| Crystal | Space group | System | Method | Remark | Result | experiment |
|---|---|---|---|---|---|---|
| tetragonal MnFe2Ni | P4/mmm | - | revPBE | doubtful | net magnetic moment μ 0.71 Bohr magnetons per atom | - |
| M'-YTaO4 | P2/c | - | DFT (LDA) | - | harmonic average of the effective mass of holes over crystal directions 1.797 m_e | - |
| δ-WN | P-6m2 | - | MS2 | - | cell volume per atom 10.1 Å³ per atom | volume 10.23 Å³/atom (diffraction) |
| orthorhombic WGeO4 | Pnna | -0.5% biaxial strain in the (010) plane | DFT-r2SCAN | - | electron effective mass 1.68 m_e | - |
| orthorhombic VW3 | Cmmm | +0.8% biaxial strain in the (010) plane | DFT-PBEsol | - | mean density of states in a window of roughly ±0.2 eV centred on E_F 0.485 states/eV per atom; Fermi-surface average of v_F 6.071 10⁵ m/s; energy relative to the unstrained structure 2.653 meV/atom; average in-plane normal stress (+ tensile, − compressive) 3.476 GPa | - |
| Ruddlesden-Popper Sr2HfO4 | - | +2% uniaxial strain along [100], other dimensions held | PET-OMAD-S (machine-learned potential) | - | energy relative to the unstrained structure 4.738 meV/atom; σ (uniaxial, tension positive) 4.910 GPa | - |
| orthorhombic Hf2CTa | Imm2 | - | DFT-r2SCAN | - | mean density of states in a window of roughly ±0.2 eV centred on E_F 0.761 states/eV per atom; Fermi-surface average of v_F 2.763 10⁵ m/s | - |
| orthorhombic TiGeO4 | Cmmm | - | DFT-PBE | - | formation energy from the elements -2.30 eV atom⁻¹ | - |
| rutile SnO2 | P42/mnm | +2.4% biaxial strain in the (110) plane, other dimensions held | rigid-ion Morse (force field) | - | energy relative to the unstrained structure 22.18 meV/atom; average in-plane normal stress (+ tensile, − compressive) 11.63 GPa | - |
| monoclinic IrPtNi2Si4 | Pm | +1% uniaxial strain along [001], other dimensions held | DFT-r2SCAN | - | mean density of states in a window of roughly ±0.2 eV centred on E_F 0.264 states/eV per atom; energy relative to the unstrained structure 1.180 meV/atom; σ (uniaxial, tension positive) 2.863 GPa | - |
| W2V2Se3Te5 | P3m1 | on the lattice of W2Mo2Se3Te5 | rev-vdW-DF2 | - | net magnetic moment μ 0.14 Bohr magnetons per atom | - |
| Ni2AlO4 | Fd-3m | - | DFT-PBE | - | unit-cell edge length a 8.167 Å; D_calc 5.080 g/cm³; avg. NN distance r_NN 1.873 Å | - |
| β-MoSi2 | P6222 | - | DFT-PBEsol | - | compression modulus 221 GPa | MoSi2 (I4/mmm): bulk modulus 210 GPa |
| Bi2Te2Se | R3m | - | GLLB-SC | - | electron effective mass 0.13 m_e | - |
| hexagonal MgZnO2 | P-6m2 | +1.6% uniaxial strain along [0001] | DFT-PBEsol | without LO-TO splitting | highest-frequency Γ mode without LO–TO splitting 520 cm⁻¹ | - |
| orthorhombic ZrGeO4 | Pmmn | - | DFT-r2SCAN | - | D_calc 5.902 g/cm³; avg. NN distance r_NN 1.938 Å; unit-cell edge length a 3.329 Å; lattice parameter b 3.531 Å; c-axis length 10.91 Å; avg. NN distance at the Ge site (4 neighbors) 1.899 Å | - |
| tetragonal CaAl2ZrO6 | P4/mmm | - | DFT-r2SCAN | - | cell volume per atom 9.7 Å³ per atom | - |
| tetragonal LiLuCrO4 | P4/nmm | - | DFT-r2SCAN | - | maximum local spin moment 2.060 μ_B | - |
| Cd3Bi2 | Pn-3m | - | DFT-PBE | - | D_calc 7.225 g/cm³; avg. NN distance r_NN 3.043 Å; unit-cell edge length a 7.028 Å; avg. NN distance at the Cd site (4 neighbors) 3.043 Å | - |
| rhombohedral Pb2ZrSnO6 | R3m | - | DFT-r2SCAN | - | calculated smallest direct gap 3.482 eV | - |
| NbTa2C3 | P-3m1 | - | MACE-MPA-0 (machine-learned potential) | - | compression modulus 367 GPa | - |
| orthorhombic TiWAl2 | Pmmm | - | PET-OMat-S (machine-learned potential) | - | cell volume per atom 15.7 Å³ per atom | - |
| orthorhombic Pb3Si5Ge8 | Pmm2 | on the lattice of Sn3Si5Ge8 | PW91 | - | mean density of states in a window of roughly ±0.4 eV centred on E_F 0.125 states/eV per atom | - |
| monoclinic W2Mo2S7Se | Cm | +1% uniaxial strain along [001] | PBE+D3(BJ) | - | unit-cell edge length a 24.97 Å; lattice parameter b 3.161 Å; c-axis length 5.537 Å; D_calc 6.724 g/cm³; avg. NN distance r_NN 2.414 Å; shortest S–neighbor distance in the first coordination shell 2.400 Å | - |
| Ti2AgCu3 | P3m1 | - | EAM (force field) | - | compression modulus 106 GPa | - |
| trigonal PdFe2 | P-3m1 | - | DFT-PBE | - | cell volume per atom 13.4 Å³ per atom | - |
| cubic PtLiSi | F-43m | +1% biaxial strain in the (001) plane | DFT-PBEsol | - | D_calc 8.336 g/cm³; avg. NN distance r_NN 2.460 Å; shortest Si–neighbor distance in the first coordination shell 2.460 Å; longest Si–neighbour distance in the first coordination sphere 2.460 Å; strain component in the direction normal to (001) -1.419 % | - |
| Sc2GaN3 | Immm | - | DFT-PBEsol | - | G_H 127.0 GPa; Young's modulus (Voigt–Reuss–Hill average) 317.8 GPa | - |
| orthorhombic CdAs2 | Pna21 | - | DFT-PBE | - | lowest zone-center optical phonon frequency (negative if imaginary) 40.90 cm⁻¹ | - |
| orthorhombic In6Ga2Te7S | Amm2 | at 1 GPa | DFT (LDA) | - | cell volume per atom 27.0 Å³ per atom | - |
| TaWSi4 | Cmmm | -2.25% uniaxial strain along [001], other dimensions held | DFT-PBEsol | - | avg. NN distance r_NN 2.595 Å; shortest Si–neighbor distance in the first coordination shell 2.592 Å; longest Si–neighbour distance in the first coordination sphere 2.669 Å | - |
| orthorhombic ScIn2GaN4 | Cmmm | +2.25% uniaxial strain along [001] | DFT-PBE | - | unit-cell edge length a 6.403 Å; lattice parameter b 12.82 Å; c-axis length 4.699 Å; D_calc 6.893 g/cm³; avg. NN distance r_NN 2.220 Å; shortest N–neighbor distance in the first coordination shell 2.140 Å | - |